Relaxed structures from a DFT study of Li on Ti's site in BaTiO3 (R3m)

They can include metastable forms and reference structures, such as a clean host or a free molecule. Learned potentials proposed many of the starting structures, and made any amorphous part.

A periodic cell (Ba12LiO36Ti11, net moment 1 μB), relaxed in HSE06 with forces of up to 0.13 eV/Å left:
60
Lattice="-5.6797 6.5584 -4.6628 2.8399 8.198 4.6628 5.6797 6.5584 -4.6628" pbc="T T T"
O -2.789 9.878 -6.891
O 2.792 9.852 -6.902
O -0.553 12.295 -6.856
O 1.47 17.3 -6.911
O 0.761 12.311 -6.839
Li 0.003 13.559 -5.552
Ba -0.008 6.574 -4.664
Ba 2.801 11.479 -4.65
Ba 0.013 16.376 -4.691
O 1.414 8.973 -4.554
O 4.26 9.069 -4.619
Ba -2.82 11.486 -4.616
O 4.239 13.948 -4.568
O -2.907 6.491 -4.483
O 2.904 6.479 -4.463
O -1.431 8.974 -4.542
O 1.513 14.006 -4.498
O 2.842 16.366 -4.531
O 1.369 18.85 -4.538
O -0.017 11.312 -4.413
Ti -0.009 9.775 -3.571
Ti 5.672 9.752 -3.56
Ti 2.858 14.723 -3.586
O 5.677 8.44 -2.357
Ba -0.018 13.115 -2.393
Ba 5.688 13.117 -2.381
Ba -0.008 3.26 -2.292
Ba -2.87 8.206 -2.321
Ba 2.856 8.183 -2.334
O 4.204 10.726 -2.29
Ba 2.842 17.896 -2.343
O -1.466 5.721 -2.234
O 1.456 5.721 -2.235
O -0.007 8.1 -2.206
O -1.476 10.64 -2.184
O 1.457 10.614 -2.219
O -2.827 13.101 -2.207
O 2.819 13.082 -2.226
O 1.366 15.599 -2.179
O 4.316 15.575 -2.176
O -1.377 15.653 -2.217
Ti 2.829 11.433 -1.32
Ti -2.841 11.471 -1.255
Ti -0.011 6.472 -1.231
Ti 0 16.43 -1.246
Ti 5.673 16.435 -1.248
O 1.412 2.524 0.049
O -0.002 4.988 0.036
Ba -0.019 9.779 -0.031
O 1.402 12.299 0.049
O 1.437 7.413 0.099
O 4.151 7.466 0.148
O 2.829 9.852 0.096
O -1.383 12.302 0.12
O 4.256 12.283 0.056
Ti 2.814 8.226 1.045
Ti 0.088 13.019 0.986
Ti 5.566 13.006 0.997
O 1.363 9.072 2.449
Ba 2.837 8.217 4.539

A periodic cell (Ba12LiO36Ti11, charge -1), relaxed in HSE06 with forces of up to 0.17 eV/Å left:
60
Lattice="-5.6797 6.5584 -4.6628 2.8399 8.198 4.6628 5.6797 6.5584 -4.6628" pbc="T T T"
Ba -0.076 9.908 -6.967
O 1.533 12.2 -6.992
O 2.901 9.777 -6.922
Li 0.053 13.2 -6.05
Ti -2.941 8.243 -5.861
Ti 2.7 8.303 -5.785
O -4.193 8.996 -4.668
O 1.466 9.082 -4.656
O 1.44 18.789 -4.681
O 2.795 6.519 -4.633
Ba -0.029 6.576 -4.615
Ba 5.642 6.556 -4.615
O 4.297 9.014 -4.635
O -1.274 9.152 -4.574
Ba 2.757 11.551 -4.615
O -1.27 13.68 -4.576
Ba -0.023 16.327 -4.648
O -2.759 6.535 -4.549
O -0.58 12.378 -4.526
O 1.645 14.059 -4.53
O 2.913 16.433 -4.537
Ti -2.955 4.976 -3.48
Ti 5.544 9.759 -3.452
Ti 2.775 14.877 -3.482
Ti 2.811 5.032 -3.449
Ti -0.074 9.681 -3.214
O 4.156 5.649 -2.487
O 5.709 8.313 -2.418
O 4.276 10.634 -2.363
O 1.403 10.658 -2.389
O 1.421 5.694 -2.329
Ba -2.92 8.173 -2.275
O 0.058 8.171 -2.27
O -4.185 10.671 -2.265
Ba 5.644 13.12 -2.273
O 0.005 17.947 -2.288
O -1.357 5.742 -2.241
Ba 2.873 8.148 -2.234
O -1.364 10.571 -2.221
O -2.789 13.053 -2.231
Ba 0.014 13.149 -2.223
O 2.886 13.072 -2.235
O -1.334 15.545 -2.218
O 1.503 15.592 -2.243
O 4.356 15.615 -2.235
Ti -2.959 11.503 -1.159
Ti -0.117 6.439 -1.057
Ti 2.851 11.595 -1.137
O -0.01 4.939 0.004
Ba 2.777 4.875 0.027
O -1.312 7.373 0.047
O 1.511 12.186 0.008
O 4.235 12.178 -0.025
O 1.491 7.321 0.101
O 2.952 9.608 0.065
Ba -0.005 9.854 0.088
O -1.342 12.316 0.083
Ti 2.704 8.166 1.223
Ba 2.825 11.459 2.33
O 1.51 8.942 2.355

A periodic cell (Ba12LiO36Ti11, charge -3), relaxed in HSE06 with forces of up to 0.15 eV/Å left:
60
Lattice="-5.6797 6.5584 -4.6628 2.8399 8.198 4.6628 5.6797 6.5584 -4.6628" pbc="T T T"
Ba 0.047 13.109 -9.242
O 1.526 12.23 -7.081
O 2.844 9.848 -6.981
Ba 0.055 9.872 -6.926
Ti -2.732 8.157 -5.773
Li 0.015 13.106 -5.787
O -2.858 6.591 -4.684
Ba 0.032 16.368 -4.674
Ba 0.027 6.564 -4.604
O 2.819 6.569 -4.626
O -1.503 8.98 -4.633
O 1.38 9.007 -4.561
O 4.227 9.057 -4.637
Ba -2.77 11.482 -4.628
Ba 2.849 11.498 -4.63
O 4.228 13.989 -4.562
O 2.826 16.404 -4.566
O -0.03 11.321 -4.505
O 1.524 14.013 -4.491
Ti 2.865 14.773 -3.578
Ti 5.728 9.774 -3.464
Ti 0.126 9.859 -3.466
Ti -2.814 4.912 -3.356
Ti 2.974 4.873 -3.427
O 4.15 5.677 -2.371
O 5.658 8.339 -2.39
Ba 0.019 3.282 -2.281
O 2.797 3.288 -2.314
O -1.447 5.716 -2.349
O 1.371 5.766 -2.264
Ba -2.853 8.171 -2.289
Ba 2.923 8.203 -2.288
O 1.366 10.599 -2.285
O 4.183 10.698 -2.27
O 7.067 10.683 -2.303
Ba 0.039 13.121 -2.332
Ba 5.706 13.094 -2.318
O -0.061 8.146 -2.243
O -1.502 10.643 -2.24
O -2.876 13.082 -2.235
O 2.836 13.112 -2.24
O 1.38 15.636 -2.239
O 4.284 15.631 -2.213
Ti -2.75 11.512 -1.19
Ti 0.133 6.559 -1.128
Ti 2.902 11.592 -1.12
Ti 5.724 16.294 -1.145
O 1.367 2.523 0.041
O -0.055 5.007 -0.004
O 1.381 7.37 0.042
Ba 0.03 9.853 0.029
O -1.468 12.262 -0.015
O 1.422 12.266 -0.018
O 4.187 12.268 0.015
O 2.81 9.795 0.101
O 7.032 12.295 0.062
O 4.147 7.422 0.152
Ti 2.952 8.254 1.164
O 1.355 9.029 2.443
O 4.203 9.012 2.386

A periodic cell (Ba12LiO36Ti11, charge -2, net moment 1 μB), relaxed in HSE06 with forces of up to 0.12 eV/Å left:
60
Lattice="-5.6797 6.5584 -4.6628 2.8399 8.198 4.6628 5.6797 6.5584 -4.6628" pbc="T T T"
Ba 0.054 13.094 -9.258
O 1.531 12.23 -7.092
O 2.861 9.849 -6.959
Ba 0.058 9.878 -6.915
Ti -2.723 8.152 -5.765
Li 0.055 13.058 -5.715
O -2.85 6.605 -4.68
Ba 0.028 6.557 -4.61
O 2.81 6.572 -4.632
O -1.493 8.987 -4.63
O 4.259 9.025 -4.588
Ba -2.74 11.497 -4.645
Ba 2.818 11.511 -4.638
O 4.229 13.972 -4.56
Ba 0.001 16.383 -4.632
O 2.828 16.406 -4.568
O 1.388 9.015 -4.547
O -0.02 11.336 -4.509
O 1.519 14.001 -4.49
Ti 5.701 9.868 -3.667
Ti 2.847 14.756 -3.58
Ti 0.117 9.879 -3.471
Ti 2.979 4.874 -3.429
Ti -2.77 4.91 -3.335
O 4.166 5.712 -2.393
O 2.813 3.307 -2.321
O -1.428 5.715 -2.319
Ba -2.847 8.166 -2.3
Ba 2.929 8.223 -2.28
O 5.778 8.451 -2.315
O 6.966 10.523 -2.301
O 1.342 10.611 -2.269
O 4.117 10.722 -2.28
Ba 0.033 13.129 -2.321
Ba 5.69 13.089 -2.303
O 1.372 5.764 -2.244
O -0.035 8.133 -2.23
O -1.512 10.618 -2.239
O -2.93 13.01 -2.243
O 2.819 13.134 -2.234
O 1.381 15.643 -2.248
O 4.292 15.633 -2.213
Ti 0.139 6.613 -1.157
Ti 5.693 16.269 -1.16
Ti -2.706 11.496 -1.12
Ti 2.901 11.588 -1.146
O 1.359 2.522 -0.021
O -0.042 4.946 0.044
O 1.366 7.356 0.047
Ba 0.04 9.848 0.047
O -1.467 12.255 -0.021
O 1.395 12.285 0.007
O 4.185 12.276 0.014
O 2.796 9.787 0.105
O 7.038 12.284 0.053
O 4.133 7.412 0.152
Ti 2.943 8.248 1.169
Ba 2.871 11.473 2.316
O 4.195 8.985 2.384
O 1.353 9.018 2.451

A periodic cell (Ba12LiO36Ti11, net moment 1 μB), relaxed in DD-RSH-CAM with forces of up to 0.14 eV/Å left:
60
Lattice="-5.6797 6.5584 -4.6628 2.8399 8.198 4.6628 5.6797 6.5584 -4.6628" pbc="T T T"
O 2.797 9.848 -6.905
O -2.795 9.878 -6.893
O 1.477 17.305 -6.907
O -0.535 12.311 -6.834
O 0.762 12.327 -6.818
Li 0.006 13.586 -5.553
Ba -0.01 6.573 -4.674
Ba 0.014 16.374 -4.698
O 1.413 8.969 -4.558
O 4.261 9.071 -4.625
Ba -2.815 11.488 -4.611
Ba 2.794 11.483 -4.65
O 4.234 13.949 -4.568
O -2.901 6.476 -4.477
O 2.897 6.461 -4.455
O -1.431 8.972 -4.541
O 1.518 14.02 -4.49
O 2.845 16.365 -4.526
O -0.016 11.29 -4.396
Ti -0.006 9.762 -3.567
Ti 5.668 9.761 -3.573
Ti 2.862 14.728 -3.587
O 5.675 8.459 -2.371
Ba -0.018 13.116 -2.402
Ba 5.69 13.118 -2.385
Ba -0.007 3.253 -2.295
Ba -2.875 8.207 -2.326
Ba 2.859 8.182 -2.338
O 4.197 10.729 -2.295
Ba 2.841 17.905 -2.346
O -1.456 5.714 -2.238
O 1.443 5.714 -2.238
O -0.007 8.09 -2.207
O -1.482 10.637 -2.177
O 1.464 10.607 -2.218
O -2.825 13.093 -2.199
O 2.818 13.077 -2.23
O 1.36 15.611 -2.174
O 4.32 15.583 -2.177
O -1.372 15.658 -2.208
Ti 2.829 11.433 -1.324
Ti -2.84 11.469 -1.254
Ti 5.673 16.444 -1.252
Ti -0.011 6.466 -1.237
Ti 0 16.44 -1.248
O 1.409 2.529 0.048
O -0.004 4.988 0.032
Ba -0.019 9.775 -0.036
O 1.406 12.292 0.042
O 4.251 12.274 0.049
O 1.442 7.414 0.102
O 2.828 9.844 0.096
O -1.375 12.3 0.125
O 7.038 12.29 0.131
O 4.146 7.476 0.158
Ti 2.811 8.231 1.045
Ti 0.1 13.011 0.977
Ti 5.553 12.997 0.99
O 1.358 9.072 2.455
Ba 2.838 8.212 4.543

A periodic cell (Ba12LiO36Ti11, charge -1), relaxed in DD-RSH-CAM with forces of up to 0.28 eV/Å left:
60
Lattice="-5.6797 6.5584 -4.6628 2.8399 8.198 4.6628 5.6797 6.5584 -4.6628" pbc="T T T"
Ba -0.076 9.911 -6.967
O 1.542 12.197 -7
O 2.904 9.773 -6.918
Li 0.026 13.209 -6.07
Ti 2.708 8.301 -5.779
O -4.182 8.996 -4.673
Ba -0.024 16.327 -4.661
O 1.454 18.783 -4.692
Ba -0.028 6.573 -4.611
Ba 5.637 6.555 -4.612
O 4.303 9.014 -4.641
O 1.482 9.056 -4.649
O -1.246 9.161 -4.554
Ba 2.764 11.55 -4.609
O -1.312 13.755 -4.574
O -2.757 6.529 -4.546
O -0.63 12.466 -4.533
O 1.659 14.067 -4.515
O 2.919 16.433 -4.541
Ti -2.955 4.975 -3.473
Ti 2.794 5.029 -3.451
Ti 5.535 9.772 -3.458
Ti 2.773 14.891 -3.465
Ti -0.075 9.657 -3.181
O 4.136 5.634 -2.505
O 5.705 8.33 -2.438
O 4.281 10.632 -2.37
O 1.393 10.651 -2.396
O 1.423 5.68 -2.341
Ba -2.944 8.171 -2.274
O 0.061 8.154 -2.255
O -4.172 10.675 -2.263
Ba 5.651 13.119 -2.27
O 0.005 17.935 -2.291
O -1.356 5.739 -2.235
Ba 2.884 8.142 -2.242
O -1.346 10.562 -2.221
O -2.783 13.049 -2.237
O 2.89 13.07 -2.226
Ba 0.012 13.153 -2.22
O -1.327 15.546 -2.214
O 1.506 15.593 -2.239
O 4.359 15.611 -2.233
Ti -2.957 11.509 -1.16
Ti -0.114 16.44 -1.199
Ti -0.121 6.446 -1.052
Ti 2.85 11.599 -1.14
O -0.005 4.937 0.001
Ba 2.782 4.872 0.021
O -1.305 7.361 0.04
O 1.52 12.181 0
O 4.233 12.168 -0.031
O 5.633 14.704 0.027
O 1.483 7.315 0.097
O 2.941 9.601 0.069
Ba 0.001 9.856 0.107
O -1.33 12.317 0.086
Ti 2.699 8.155 1.215
Ba 2.823 11.451 2.332
O 1.516 8.93 2.353

A periodic cell (Ba12LiO36Ti11, charge -3), relaxed in DD-RSH-CAM with forces of up to 0.15 eV/Å left:
60
Lattice="-5.6797 6.5584 -4.6628 2.8399 8.198 4.6628 5.6797 6.5584 -4.6628" pbc="T T T"
Ba 0.051 13.108 -9.244
O 1.538 12.22 -7.093
O 2.846 9.844 -6.981
Ba 0.057 9.877 -6.926
Ti -2.733 8.159 -5.782
Li 0.015 13.103 -5.805
Ba 0.031 16.361 -4.678
Ba 0.022 6.565 -4.605
O 2.819 6.569 -4.627
O -1.506 8.974 -4.637
O 1.384 9.001 -4.553
O 4.228 9.059 -4.635
Ba -2.76 11.482 -4.636
Ba 2.848 11.502 -4.636
O 4.227 13.995 -4.555
O 2.83 16.4 -4.561
O -0.028 11.304 -4.493
O 1.538 14.022 -4.479
Ti 2.871 14.784 -3.577
Ti 5.731 9.783 -3.478
Ti 0.129 9.85 -3.463
Ti -2.808 4.912 -3.368
Ti 2.966 4.869 -3.441
O -1.445 5.714 -2.352
O 4.137 5.667 -2.385
O 5.66 8.357 -2.402
Ba 0.016 3.285 -2.278
O 2.797 3.283 -2.314
O 1.363 5.771 -2.257
Ba -2.852 8.164 -2.299
Ba 2.932 8.199 -2.286
O 1.366 10.595 -2.28
O 4.177 10.703 -2.26
O 7.072 10.683 -2.301
Ba 0.037 13.125 -2.342
Ba 5.705 13.095 -2.319
O -0.056 8.148 -2.243
O -1.506 10.642 -2.233
O -2.875 13.073 -2.227
O 2.836 13.106 -2.229
O 1.377 15.64 -2.235
O 4.288 15.634 -2.208
Ti -2.752 11.512 -1.194
Ti 0.133 6.561 -1.128
Ti 2.903 11.597 -1.128
Ti 5.726 16.301 -1.149
O 1.364 2.53 0.044
O -0.054 5.012 -0.002
O 1.377 7.371 0.042
Ba 0.029 9.856 0.032
O -1.467 12.258 -0.017
O 1.422 12.264 -0.015
O 4.185 12.268 0.019
O -0.016 14.786 -0.025
O 2.808 9.791 0.115
O 7.024 12.291 0.064
O 4.134 7.428 0.165
Ti 2.945 8.259 1.168
O 1.354 9.027 2.448
O 4.202 9.013 2.39

A periodic cell (Ba12LiO36Ti11, charge -2, net moment 1 μB), relaxed in DD-RSH-CAM with forces of up to 0.14 eV/Å left:
60
Lattice="-5.6797 6.5584 -4.6628 2.8399 8.198 4.6628 5.6797 6.5584 -4.6628" pbc="T T T"
O 1.548 12.212 -7.105
O 2.875 9.847 -6.953
Ba 0.061 9.878 -6.936
Ti -2.715 8.156 -5.774
Li 0.043 13.018 -5.726
O -2.844 6.61 -4.69
Ba -2.737 11.511 -4.654
Ba -5.616 6.529 -4.608
Ba 0.026 6.558 -4.616
O 2.806 6.569 -4.629
O -1.487 8.986 -4.643
Ba 2.827 11.502 -4.632
O 4.225 13.972 -4.559
Ba 0.009 16.397 -4.633
O 2.834 16.392 -4.569
O 1.39 9.013 -4.547
O 4.282 9.016 -4.546
O -0.014 11.331 -4.509
O 1.526 14.023 -4.505
Ti 5.749 9.922 -3.626
Ti 2.848 14.767 -3.592
Ti 0.121 9.881 -3.476
Ti 2.972 4.873 -3.438
Ti -2.763 4.902 -3.34
O 4.149 5.691 -2.396
O 5.677 8.311 -2.35
Ba 0.028 3.277 -2.318
O 2.801 3.294 -2.329
O -1.433 5.714 -2.326
Ba -2.832 8.163 -2.314
Ba 2.901 8.226 -2.277
O -1.519 10.624 -2.254
O 1.342 10.605 -2.278
O 6.989 10.562 -2.305
Ba 0.038 13.132 -2.326
Ba 5.702 13.102 -2.3
O 1.382 15.642 -2.25
O 1.356 5.771 -2.237
O -0.045 8.134 -2.233
O 4.141 10.713 -2.243
O -2.906 13.034 -2.232
O 2.823 13.119 -2.236
O 4.307 15.641 -2.205
Ti 0.129 6.619 -1.159
Ti -2.728 11.501 -1.158
Ti 2.903 11.597 -1.14
Ti 5.705 16.273 -1.148
O 1.373 2.537 0.024
O -0.049 4.938 0.046
O 1.349 7.358 0.04
Ba 0.032 9.862 0.044
O -1.48 12.239 -0.037
O 1.399 12.284 0.004
O 4.175 12.278 0.02
O 2.794 9.79 0.121
O 7.022 12.285 0.052
O 4.118 7.428 0.173
Ti 2.94 8.261 1.181
O 4.198 9.003 2.388
O 1.36 9.021 2.462

A periodic cell (Ba12LiO36Ti11, charge -2, net moment 1 μB), relaxed in HSE06 with forces of up to 0.14 eV/Å left:
60
Lattice="-5.6797 6.5584 -4.6628 2.8399 8.198 4.6628 5.6797 6.5584 -4.6628" pbc="T T T"
Ba 0.053 13.096 -9.258
O 1.537 12.223 -7.098
O 2.861 9.854 -6.963
Ba 0.055 9.877 -6.919
Ti -2.72 8.151 -5.755
Li 0.046 13.046 -5.72
O -2.85 6.61 -4.688
Ba 0.027 6.551 -4.616
O 2.808 6.575 -4.633
O -1.489 8.988 -4.634
O 1.389 9.014 -4.551
O 4.264 9.023 -4.578
Ba -2.742 11.507 -4.649
Ba 2.821 11.51 -4.636
O 4.231 13.969 -4.565
Ba 0.005 16.388 -4.626
O 2.832 16.4 -4.568
O -0.018 11.338 -4.508
O 1.521 14.007 -4.495
Ti 5.72 9.898 -3.643
Ti 2.849 14.765 -3.582
Ti 0.117 9.882 -3.472
Ti 2.97 4.867 -3.428
Ti -2.775 4.898 -3.337
O 4.158 5.71 -2.398
O 2.809 3.308 -2.324
O -1.432 5.716 -2.324
Ba -2.843 8.161 -2.301
Ba 2.916 8.224 -2.277
O 5.737 8.377 -2.319
O 6.977 10.527 -2.295
O 1.349 10.611 -2.273
O 4.142 10.709 -2.268
Ba 0.04 13.129 -2.321
Ba 5.692 13.097 -2.301
O 1.366 5.766 -2.249
O -0.04 8.136 -2.236
O -1.51 10.623 -2.248
O -2.918 13.024 -2.242
O 2.824 13.121 -2.238
O 1.383 15.64 -2.249
O 4.296 15.636 -2.21
Ti 0.129 6.622 -1.161
Ti -2.72 11.499 -1.138
Ti 2.902 11.582 -1.142
Ti 5.702 16.267 -1.143
O 1.366 2.525 -0.002
O -0.044 4.939 0.045
O 1.354 7.356 0.038
O -1.47 12.252 -0.028
O 1.402 12.284 0.002
O 4.185 12.275 0.016
O 7.036 12.285 0.05
O 2.797 9.796 0.103
Ba 0.035 9.854 0.05
O 4.128 7.418 0.158
Ti 2.945 8.256 1.178
Ba 2.864 11.477 2.33
O 1.36 9.02 2.45
O 4.196 8.995 2.382

A periodic cell (Ba12LiO36Ti11, charge +1, net moment 2 μB), relaxed in HSE06 with forces of up to 0.13 eV/Å left:
60
Lattice="-5.6797 6.5584 -4.6628 2.8399 8.198 4.6628 5.6797 6.5584 -4.6628" pbc="T T T"
O -2.794 9.886 -6.887
O 2.802 9.857 -6.885
O -0.475 12.395 -6.92
O 0.841 12.375 -6.866
O 1.407 17.195 -6.891
Li 0.013 13.396 -5.383
Ba 2.785 11.487 -4.657
O 1.415 8.987 -4.558
O 4.312 9.031 -4.551
Ba -2.796 11.496 -4.63
O 4.242 13.942 -4.568
Ba -0.011 16.371 -4.627
O -2.905 6.49 -4.492
O 2.893 6.483 -4.472
O -1.423 8.987 -4.549
O 1.516 14.001 -4.466
O 2.84 16.372 -4.539
O -0.019 11.334 -4.444
Ti 5.697 9.886 -3.666
Ti -0.003 9.797 -3.59
Ti 2.863 14.722 -3.588
Ba -0.029 13.116 -2.36
Ba 5.684 13.12 -2.363
Ba -2.847 8.191 -2.332
Ba 2.845 8.202 -2.335
O 4.2 10.707 -2.282
Ba 2.837 17.921 -2.349
O -1.446 5.729 -2.229
O 1.443 5.73 -2.224
O 0.001 8.1 -2.214
O 5.746 8.416 -2.244
O -1.497 10.627 -2.195
O 1.442 10.623 -2.226
O -2.878 13.038 -2.213
O 2.829 13.084 -2.222
O 1.37 15.617 -2.176
O 4.312 15.589 -2.18
O -1.379 15.652 -2.22
Ti -0.008 6.523 -1.272
Ti 2.83 11.436 -1.329
Ti 5.654 16.425 -1.253
Ti -2.856 11.426 -1.246
Ti 0.009 16.432 -1.249
Ba -0.024 9.786 -0.029
Ba 2.824 14.771 -0.014
O 1.395 2.527 0.058
O -0.003 4.932 0.071
O 1.419 7.4 0.094
O 2.816 9.834 0.085
O -1.39 12.29 0.109
O 1.39 12.296 0.052
O 4.24 12.282 0.06
O 7.034 12.286 0.124
O 4.136 7.445 0.166
Ti 2.792 8.22 1.035
Ti 0.074 13.018 0.979
Ti 5.559 13.008 0.986
Ba 2.826 11.457 2.327
O 1.358 9.075 2.444
Ba 2.84 8.192 4.485

A periodic cell (Ba12LiO36Ti11, charge -2, net moment 1 μB), relaxed in DD-RSH-CAM with forces of up to 0.14 eV/Å left:
60
Lattice="-5.6797 6.5584 -4.6628 2.8399 8.198 4.6628 5.6797 6.5584 -4.6628" pbc="T T T"
Ba 0.055 13.084 -9.268
O 1.551 12.215 -7.109
O 2.868 9.857 -6.96
Ba 0.054 9.882 -6.916
Ti -2.718 8.154 -5.755
Li 0.058 13.01 -5.686
O -2.85 6.619 -4.695
Ba 0.028 6.555 -4.62
O 2.809 6.583 -4.641
O -1.493 8.987 -4.637
O 4.281 9.026 -4.563
Ba -2.731 11.513 -4.645
Ba 2.827 11.504 -4.636
O 4.225 13.973 -4.557
Ba 0.009 16.39 -4.626
O 2.829 16.402 -4.566
O 1.391 9.017 -4.54
O -0.014 11.329 -4.493
O 1.531 14.014 -4.489
Ti 5.749 9.912 -3.652
Ti 2.854 14.767 -3.577
Ti 0.122 9.876 -3.463
Ti 2.964 4.858 -3.435
Ti -2.767 4.892 -3.336
O 4.14 5.697 -2.413
O 2.803 3.309 -2.335
O -1.433 5.717 -2.329
Ba -2.834 8.165 -2.302
Ba 2.907 8.22 -2.278
O 5.712 8.364 -2.343
O 6.966 10.524 -2.312
O 1.346 10.615 -2.269
O 4.126 10.719 -2.255
Ba 0.038 13.136 -2.32
Ba 5.703 13.093 -2.302
O 1.355 5.771 -2.248
O -0.04 8.139 -2.235
O -1.515 10.624 -2.242
O -2.907 13.025 -2.23
O 2.822 13.123 -2.235
O 1.38 15.647 -2.247
O 4.302 15.647 -2.205
Ti 0.127 6.615 -1.162
Ti -2.721 11.498 -1.136
Ti 2.9 11.588 -1.15
Ti 5.709 16.267 -1.141
O 1.371 2.531 -0.008
O -0.045 4.944 0.033
O 1.348 7.354 0.032
O -1.478 12.244 -0.031
O 1.396 12.291 0.006
O 4.179 12.277 0.015
O 7.031 12.28 0.048
O 2.795 9.791 0.107
Ba 0.032 9.853 0.051
O 4.122 7.423 0.164
Ti 2.942 8.26 1.176
Ba 2.864 11.47 2.323
O 4.192 8.994 2.38
O 1.359 9.022 2.453

A periodic cell (Ba12LiO36Ti11, atomic moments summing to 0.8 μB), relaxed in r2SCAN with forces of up to 0.37 eV/Å left:
60
Lattice="-5.6797 6.5584 -4.6628 2.8399 8.198 4.6628 5.6797 6.5584 -4.6628" pbc="T T T"
O -2.789 9.881 -6.909
O 2.796 9.857 -6.918
O -0.558 12.287 -6.87
O 0.794 12.304 -6.86
O 1.45 17.288 -6.932
Li 0.003 13.53 -5.516
Ba 2.787 11.488 -4.657
Ba 0.01 16.367 -4.664
Ba -0.004 6.572 -4.635
O -1.443 8.971 -4.565
O 1.422 8.976 -4.574
O 4.256 9.068 -4.629
Ba -2.808 11.492 -4.616
O 4.255 13.943 -4.586
O 2.84 16.383 -4.554
O 1.382 18.852 -4.56
O -2.905 6.508 -4.515
O 2.901 6.495 -4.494
O 1.509 13.996 -4.507
O -0.016 11.324 -4.44
Ti -0.018 9.776 -3.526
Ti 5.678 9.771 -3.519
Ti 2.855 14.724 -3.548
Ba -0.023 13.121 -2.377
Ba 5.692 13.127 -2.352
Ba -0.006 3.271 -2.285
O -1.489 5.726 -2.255
O 1.481 5.723 -2.256
Ba -2.885 8.192 -2.296
Ba 2.873 8.17 -2.315
O 5.677 8.402 -2.345
O 4.222 10.717 -2.309
Ba 2.84 17.909 -2.321
O -0.006 8.127 -2.228
O -1.466 10.638 -2.206
O 1.446 10.614 -2.241
O -2.837 13.113 -2.232
O 2.829 13.089 -2.237
O -1.393 15.64 -2.241
O 1.379 15.581 -2.201
O 4.304 15.566 -2.195
Ti 2.831 11.421 -1.294
Ti -0.01 6.489 -1.186
Ti -2.847 11.471 -1.218
Ti 0 16.421 -1.203
Ti 5.673 16.43 -1.2
O 1.419 2.515 0.036
O -0.001 4.989 0.019
Ba -0.018 9.79 0
O 1.406 12.299 0.035
O 4.248 12.28 0.043
O 1.421 7.409 0.076
O 4.153 7.457 0.132
O 2.83 9.866 0.075
O -1.396 12.304 0.097
Ti 0.088 13.025 1.014
Ti 5.562 13.008 1.021
Ti 2.815 8.22 1.085
O 1.374 9.068 2.427
Ba 2.831 8.223 4.572

A periodic cell (Ba12LiO36Ti11, charge +1, net moment 2 μB), relaxed in DD-RSH-CAM:
60
Lattice="-5.6797 6.5584 -4.6628 2.8399 8.198 4.6628 5.6797 6.5584 -4.6628" pbc="T T T"
O 0.214 12.392 -6.957
O 2.784 9.835 -6.929
O -2.819 9.905 -6.862
O 1.502 12.364 -6.898
O 1.449 17.3 -6.883
Li -0.01 13.194 -5.259
O -2.857 6.536 -4.577
O 1.373 9.002 -4.574
O 4.225 9.094 -4.64
Ba -2.87 11.47 -4.595
Ba 2.782 11.51 -4.64
O 4.215 13.954 -4.568
Ba 0 16.321 -4.649
O -1.447 9.006 -4.535
O -0.049 11.342 -4.464
O 2.836 16.371 -4.537
O 1.358 18.838 -4.493
O 2.886 6.424 -4.388
O 1.49 14.008 -4.439
Ti 5.592 9.895 -3.678
Ti -0.031 9.806 -3.601
Ti 2.862 14.738 -3.594
Ba 2.77 8.18 -2.36
Ba 5.662 13.135 -2.355
O -1.432 5.743 -2.255
Ba -2.847 8.258 -2.309
O 5.566 8.403 -2.313
O 4.216 10.619 -2.269
Ba -0.042 13.102 -2.342
Ba 2.802 17.913 -2.345
O 1.387 5.72 -2.211
O -0.028 8.118 -2.226
O 1.445 10.62 -2.238
O -1.5 10.673 -2.185
O 2.844 13.029 -2.222
O -2.876 13.108 -2.197
O 1.355 15.633 -2.178
O 4.277 15.592 -2.184
O -1.381 15.665 -2.214
Ti -0.036 6.519 -1.285
Ti 2.812 11.411 -1.306
Ti -2.883 11.477 -1.25
Ti 5.64 16.487 -1.291
Ti 0.001 16.372 -1.229
Ba -0.035 9.806 -0.034
O 4.23 12.233 0.046
O 1.387 12.298 0.04
Ba 2.84 14.763 -0.02
O 1.312 2.491 0.143
O -0.048 4.945 0.072
O 1.396 7.398 0.094
O 4.098 7.414 0.147
O 2.794 9.816 0.084
O -1.392 12.359 0.127
Ti 2.769 8.19 1.025
Ti 5.524 12.948 1.005
Ti 0.056 13.078 0.962
Ba 2.804 11.451 2.311
O 1.321 9.072 2.448
Ba 2.775 8.217 4.503
